Calculated properties

| compound | symmetry | case | experiment | theory | remark | result |
|---|---|---|---|---|---|---|
| B2CS | I-42d, No. 122 | - | - | HSE | - | theoretical smallest valence-to-conduction band gap at the same k-point 2.237 eV; hole conductivity effective mass (directional harmonic mean) 0.325 mₑ |
| Y4C3 | I-43d, No. 220 | - | - | PBE0 | - | theoretical smallest valence-to-conduction band gap at the same k-point 1.754 eV |
| CuAl8 | I4/mmm | - | - | PET-OMat-S (machine-learned potential) | without LO-TO splitting | highest optical phonon frequency at Γ 304 cm-1 |
| NaIn3Sb2Te2 | P-4m2, No. 115 | - | - | PET-MAD-S 1.6 (machine-learned potential) | - | E_f -0.5 eV atom⁻¹ |
| ordered SnS1.5Se0.25Te0.25 | P3m1, No. 156 | in the Zr4S6SeTe lattice | - | rev-vdW-DF2 | - | density of states within about 0.4 eV of the Fermi energy 0.204 states/eV per atom |
| Ga5Al2P5Sb2 | R3m, No. 160 | - | - | MACE-MPA-0 (machine-learned potential) | without LO-TO splitting | highest optical phonon frequency at Γ 423 cm-1 |
| Co4PtNi | P-6m2, No. 187 | - | - | r²SCAN+rVV10 | - | V/N 12 Å3/atom |
| C4H4I2ZnN2 | Imma, No. 74 | - | - | rVV10 | - | V/N 15 Å3/atom |
| Pb2SiO4 | Pnma | at 2.5 GPa | Pb2SiO4 (C2) at ambient pressure: volume 16.01 Å³/atom (diffraction) | r²SCAN | - | V/N 15 Å3/atom |
| Pb7SSe5Te | R3m, No. 160 | - | - | PET-OMAD-S (machine-learned potential) | - | E_f -0.5 eV atom⁻¹ |
| Nb3Ru4Ti | I4/mmm, No. 139 | - | - | PET-OMat-S (machine-learned potential) | - | B0 220 GPa |
| B2 Mo0.5W0.5 | - | - | - | DFT-LDA | without LO-TO splitting | highest optical phonon frequency at Γ 187 cm-1 |
| Ba4SO3 | P-43m, No. 215 | - | - | MS-B86bl | - | V/N 30 Å3/atom |
| ZrTaFe7 | Cm | - | - | PBEsol+DMFT | - | largest screened d-shell local moment in the paramagnetic phase 1.282 Bohr magnetons; instantaneous d-shell moment (maximum over sites) 2.129 Bohr magnetons; quasiparticle mass enhancement 2.415 |
| Fe4CoPt3 | P4/mmm, No. 123 | - | - | PBEsol+DMFT | - | largest screened d-shell local moment in the paramagnetic phase 2.571 Bohr magnetons; instantaneous d-shell moment (maximum over sites) 2.804 Bohr magnetons |
| germanium diselenide (GeSe2) | I-42d, No. 122 | -0.5% equibiaxial strain in (110) | unstrained GeSe2 (amorphous): optical gap 2.1 eV (298 K) | HSE | - | theoretical Eg 2.6 eV |
| ordered Ti2IrSi1.5Ge0.5 | Imma, No. 74 | - | - | HSE | - | density of states within about 0.4 eV of the Fermi energy 0.311 states/eV per atom |
| B20 PtAl | P213, No. 198 | uniaxially strained by -2.4% along [001] | - | PBEsol+SOC | - | density of states within about 0.2 eV of the Fermi energy 0.193 states/eV per atom; strain energy 6.229 meV atom⁻¹; uniaxial stress (tension positive) -5.846 GPa |
| Rb2Ge2Se5 | P21/c, No. 14 | in the K2Ge2Se5 lattice | - | vdW-DF-C09 | - | theoretical Eg 1.4 eV |
| LaInH6 | R-3m | - | - | vdW-DF3-opt1 | - | V/N 11 Å3/atom |
| Mn4Pd3Ni | I4/mmm, No. 139 | - | - | GGA-PBEsol | - | total magnetic moment per atom 2.2 μB per atom |
| Nb5Ir | Cmmm | at 8 GPa | - | r²SCAN | - | longest center-to-vertex distance in the Nb coordination polyhedron 2.809 angstrom; relative volume change -3.442 % |
| Ag2GaBSe4 | Aem2, No. 39 | - | - | r²SCAN | - | theoretical Eg 0.4 eV |
| Ti3MoCo4 | R-3m, No. 166 | - | - | r²SCAN | - | total magnetic moment per atom 0.7 μB per atom |
| Sc4P2Se3 | C2/m | - | - | BEEF-vdW | - | hole conductivity effective mass (directional harmonic mean) 0.414 mₑ |
| PbMgSn2Se4 | Cmmm, No. 65 | - | - | r²SCAN | - | E_f -0.7 eV atom⁻¹ |
| C16H11ClO | P1, No. 1 | - | - | RS-DDH | - | theoretical smallest valence-to-conduction band gap at the same k-point 4.104 eV |
| NaTaSe3 | Pnma, No. 62 | under 3 GPa pressure | - | HSE | - | theoretical Eg 0.0 eV |
| V5Ru2Fe | I4/mmm, No. 139 | uniaxially strained by +2% along [001] | - | MACE-MPA-0 (machine-learned potential) | - | strain energy 4.013 meV atom⁻¹; uniaxial stress (tension positive) 4.889 GPa |
| AgCa2AlTe4 | I-42m, No. 121 | - | - | GGA-PBEsol | - | me* 0.20 mₑ |
| ordered Zr0.75Ti0.25Se2 | Imm2, No. 44 | - | - | GGA-PBEsol | - | relative energy vs. Cmmm ordering 1.494 meV atom⁻¹ |
| Ca2YFe3O8 | P4/mmm, No. 123 | - | - | r²SCAN | - | total magnetic moment per atom 1.0 μB per atom |